Experimentally, GaSe (P63/mmc) has a volume of 24.13 Å³/atom (diffraction).
Q: What does BEEF-vdW give for 3R-gallium monoselenide?
A: The volume is 27.3 Å³ per atom.